[PBE+U] Gd2Pd2Bi [P4/mbm]: max. atomic spin moment ms = 6.960 μ_B
[PBE] β-iron monoboride, under biaxial strain of +2.4% in the (001) plane, other dimensions fixed (remark: doubtful): strain energy per atom = 17.48 meV/atom
[LDA] Ga3AlO6 [Cm], -0.5% biaxial strain in the (001) plane: harmonic average of the effective mass of holes over crystal directions = 3.158 m₀
[PBE] B3 beryllium telluride: average volume per atom = 22.8 Å^3/atom
[PBE] B1 iron monoxide, starting from the R-3m structure: average volume per atom = 10.0 Å^3/atom [expt.: volume = 10.12 Å³/atom (298 K, diffraction)]
[PBE] RuCoPdSi6 [I4mm], ε_biax = +2.4% in the (110) plane: DOS near EF (about ±0.2 eV) = 0.418 states/eV per atom, strain energy per atom = 7.782 meV/atom, average in-plane stress (tensile positive) = 3.739 GPa
[PBEsol] HfZrSi2O8 [Pmmm], with the lattice vectors of HfTiSi2O8: calculated Eg (direct) = 1.888 eV
[PBEsol] Al (aluminium): average volume per atom = 16.2 Å^3/atom [expt.: volume = 16.60 Å³/atom (diffraction)]